Computed values

Calculations on Pt2Te (space group P63/mmc) with PBEsol yield a V/N of 19.2 Å³ per atom.

Calculations on BaClHO (space group P63mc) (on the lattice of BaHOBr) with PBEsol+D3(BJ) yield a one-third of the trace of the high-frequency dielectric tensor of 2.703, a polarization-averaged long-wavelength refractive index of 1.644 and a Δn (n_e − n_o) of -0.035.

With PBEsol, we obtain for CaTe (space group P63/mmc) a V/N of 31.5 Å³ per atom. Experiment gives CaTe (Fm-3m) a volume of 31.93 Å³/atom (diffraction).

With PBEsol, we obtain for LiSSeTl (space group Cc) (remark: doubtful) a static ε_r of 12.5.

Calculations on Cd2Rh3Sb (space group P-3m1) with HSE06 (remark: without LO-TO splitting) yield a highest phonon wavenumber at q = 0 (without LO–TO splitting) of 200 1/cm.

Calculations on Al2NbRh (space group P4/mmm) with r2SCAN yield a formation energy per atom of -0.77 eV per atom.

With HSE06, we obtain for PtSnTa6 (space group Pm-3) a calculated band gap of 0.00 eV.

With HSE06, we obtain for Ca2HfSe4 (space group I4/mmm) a V/N of 28.0 Å³ per atom.

With r2SCAN, we obtain for baddeleyite (O2Zr) (at 5 GPa) a distance from oxygen to the furthest atom in its first coordination sphere of 2.225 angstrom and a volumetric change of -3.220 %.

Calculations on MgRuGa (space group Pmmm) (+2.4% biaxial strain in the (100) plane) with vdW-DF-C09 yield a near-Fermi-level density of states (DOS, window half-width ≈ 0.2 eV) of 0.697 states/eV per atom, an average Fermi velocity of 4.072 10⁵ m/s, a strain energy E_s of 9.299 meV atom⁻¹ and a mean in-plane stress σ_∥ (positive = tensile) of 3.003 GPa.

With BLYP, we obtain for Al3AsGaN3 (space group R3m) a near-Fermi-level density of states (DOS, window half-width ≈ 0.2 eV) of 0.164 states/eV per atom.

With HSE06, we obtain for CuHfInNi (space group F-43m) a near-Fermi-level density of states (DOS, window half-width ≈ 0.2 eV) of 0.261 states/eV per atom and an average Fermi velocity of 6.508 10⁵ m/s.

With r2SCAN+SOC, we obtain for TiSiCSn (space group R3m) a near-Fermi-level density of states (DOS, window half-width ≈ 0.2 eV) of 0.673 states/eV per atom, a largest atomic spin magnetic moment of 1.181 μB and a largest orbital moment magnitude on any atom of 0.021 μB.

With HSE06, we obtain for Bi2O8ScY (space group P2) a maximum zone-centre vibrational frequency of the computational cell of 689.8 1/cm and an alloy formation enthalpy from the P2/c parent compounds YBiO4 and ScBiO4 of 19.27 meV atom⁻¹.

With PBEsol, we obtain for CsH2K (space group R3m) a formation energy per atom of -0.18 eV per atom.

With r2SCAN+rVV10, we obtain for HfS2Se2Ti (space group C2/m) (remark: without LO-TO splitting) a highest phonon wavenumber at q = 0 (without LO–TO splitting) of 326 1/cm.

Calculations on CrF6Y (space group Fm-3m) with PBEsol yield a Voigt–Reuss–Hill shear modulus of 39.93 GPa, a polycrystalline Young's modulus (Hill) of 105.1 GPa, a C11 of 250.7 GPa, a C12 of 17.53 GPa, a C44 of 15.60 GPa and a largest atomic spin magnetic moment of 2.489 μB.

With PET-OMat-S (machine-learned potential), we obtain for Cd3Rh4Ti (space group P4/mmm) a C44 of 76.15 GPa, a VRH Poisson's ratio of 0.338, a polycrystalline P-wave velocity of 4.648 km s⁻¹, an aggregate shear-wave velocity V_S of 2.298 km s⁻¹ and an elastic Debye temperature θ_D of 302.9 K.

Calculations on Cu2CdSiSe4 (space group Pmn21) (+2.25% shear strain between [100] and [001]) with r2SCAN yield a calculated min. direct gap of 0.788 eV.

With r2SCAN+D3(BJ), we obtain for Se6SnZr2 (space group P-3m1) a calculated min. direct gap of 1.304 eV.

With r2SCAN, we obtain for Al3As2Cd3SbSe3 (space group Cm) an electron band mass of 0.12 m₀.

Calculations on PSbSiZn (space group I212121) (on the lattice of ZnSiPAs) with PBEsol yield a calculated min. direct gap of 0.209 eV.

With WC, we obtain for AuNa3Se2 (space group R-3c) a calculated band gap of 1.80 eV.

Calculations on Mg2SnGeN4 (space group Pmn21) with r2SCAN+D3(BJ)-ATM (remark: doubtful) yield a directional harmonic mean hole mass ⟨1/m_h*⟩⁻¹ of 0.746 m₀.